Simulation summary

revPBE+D3(BJ) run on SnMgO2 (space group P2_1/m) finished: volume = 15.3 Å³/atom
PET-OMAD-S (machine-learned potential) run on chlorargyrite (silver(I) chloride), +1.5% isotropic strain within the (110) plane finished: volume = 20.3 Å³/atom; vs experimental value: unstrained AgCl (Fm-3m): volume = 21.33 Å³/atom (diffraction)
DFT (LDA) run on In3NAs2 (space group I-4m2) finished: volume = 22.4 Å³/atom
SevenNet-l3i5 (machine-learned potential) run on CaCu3Ru4O12 (calcium copper ruthenate) (space group Im-3) finished: volume = 10.5 Å³/atom; vs experimental value: volume = 10.25 Å³/atom (diffraction)
PET-OMAD-S+D3(BJ) (machine-learned potential) run on 6H-SiC (space group P63mc), started as P63mc finished: volume = 10.2 Å³/atom; vs experimental value: volume = 10.36 Å³/atom (6-layer polytype, diffraction)
DFT (r2SCAN) run on Cu2NF (space group P-4m2), under 15 GPa finished: volume = 10.4 Å³/atom
DFT (r2SCAN) run on PbTiCa2O6 (space group P4/mmm) finished: volume = 13.1 Å³/atom
DFT (PBE) run on ZrTiN2 (space group P4/mmm) finished: volume = 11.0 Å³/atom
DFT (r2SCAN) run on Pt (space group Fm-3m) finished: volume = 15.3 Å³/atom; vs experimental value: volume = 15.09 Å³/atom (diffraction)
DFT (PBEsol) run on InGaTe2 (space group I222), +2% biaxial strain in the (010) plane finished: volume = 29.1 Å³/atom
PBE+D3(BJ) run on ZrCl3 (zirconium trichloride) (space group P6_3/mcm) finished: volume = 26.1 Å³/atom; vs experimental value: ZrCl3 (C2/m): volume = 40.84 Å³/atom (diffraction)
DFT (PBE) run on SiO2 (silicon dioxide) (space group Pna2_1), -3% strain applied along the [001] axis finished: volume = 15.1 Å³/atom; vs experimental value: unstrained SiO2 (P3221): volume = 12.55 Å³/atom (diffraction)